Task: estimate the DFT (r2SCAN) result for TiFe₄P₂ [P4₂/mnm].
Answer: mean interband ε2 from 800 to 2500 nm 41

Q: What does DFT (r2SCAN) give for Sc₃Ni₄P₄ [Immm]?
A: The nearest neighbours (Ni–P) is 2.24 Å and the nearest neighbours (Sc–P) is 2.68 Å.

Task: estimate the DFT (r2SCAN) result for LiSrN [Pnma].
Answer: nearest neighbours (Li–N) 2.07 Å and nearest neighbours (Sr–N) 2.63 Å

Task: estimate the r2SCAN+U result for K₃PuO₄ [Cmmm].
Answer: net magnetic moment 0.00 μB/atom

Task: estimate the DFT (r2SCAN) result for the 121Sb Mössbauer spectrum of Ti5Ge2Sb [I4/mcm].
Answer: isomer shift against InSb (Sb) 2.45 mm/s, quadrupole coupling (Sb) -2.79 mm/s, field gradient Vzz (Sb) 6.37 ×10²¹ V/m² and field gradient's asymmetry (Sb) 0.00

Q: What does DFT (r2SCAN) give for YRh₃Sn₂ [P6/mmm]?
A: The resistivity times mean free path along worst axis is 59.9 ×10⁻¹⁶ Ω m².

Q: What does DFT (r2SCAN) give for CaMnCoSi₂ [I4̄m2]?
A: The elastic constant (C11) is 164 GPa, the elastic constant (C12) is 19.2 GPa, the elastic constant (C13) is 63.6 GPa, the elastic constant (C33) is 180 GPa, the elastic constant (C44) is 80.6 GPa and the elastic constant (C66) is 78.5 GPa.

Task: estimate the DFT (r2SCAN) result for NaCeAgS3 [P21/m].
Answer: formation energy -1.42 eV/atom

Q: What does DFT (r2SCAN) give for MgTaRuIr [F4̄3m]?
A: The cohesive energy with spin-orbit coupling is 6.07 eV/atom.

Q: What does DFT (r2SCAN) give for Li₄CaAs₂ [R3̄m]?
A: The elastic constant (C11) is 105 GPa, the elastic constant (C12) is 19.2 GPa, the elastic constant (C13) is 11.4 GPa, the elastic constant (C33) is 86.9 GPa, the elastic constant (C44) is 29.6 GPa and the elastic constant (C14) is 0.3 GPa.

Task: estimate the r2SCAN+U shifted to the HSE06 gap result for Li₂Mn₃RhO₈ [C2/m].
Answer: calculated onset above band gap 0.76 eV, onset of direct absorption at 10 per μm 3.21 eV, direct absorption at 589 nm 0.00 per μm and efficiency of an ideal solar cell 0.5 μm thick by direct absorption 8.7 %

Task: estimate the DFT (r2SCAN) result for Li₄CrPu₃S₈ [R3̄m].
Answer: hole mass (in the ab plane) 35 m_e

Task: estimate the DFT (r2SCAN) result for Ti₄TaRh₃ [P4/mmm].
Answer: calculated band gap 0.00 eV

Q: What does DFT (r2SCAN) give for NH₄Y(SO₄)₂·H₂O [P2₁/c]?
A: The volume is 10.1 Å³/atom.
Experiment gives it a volume of 10.08 Å³/atom (296 K, diffraction).

Q: What does DFT (r2SCAN) give for Dy₃Pt₂Ga₉ [Immm]?
A: The interband ε2 (3 eV) is 18 and the interband ε2 (5 eV) is 9.3.

Q: What does DFT (r2SCAN) give for TaCuZn₂ [P4mm]?
A: The absorption of a small sphere in water (400 to 700 nm) is 14 μm²/μm³ and the absorption of a small sphere in water (700 to 1350 nm) is 6.4 μm²/μm³.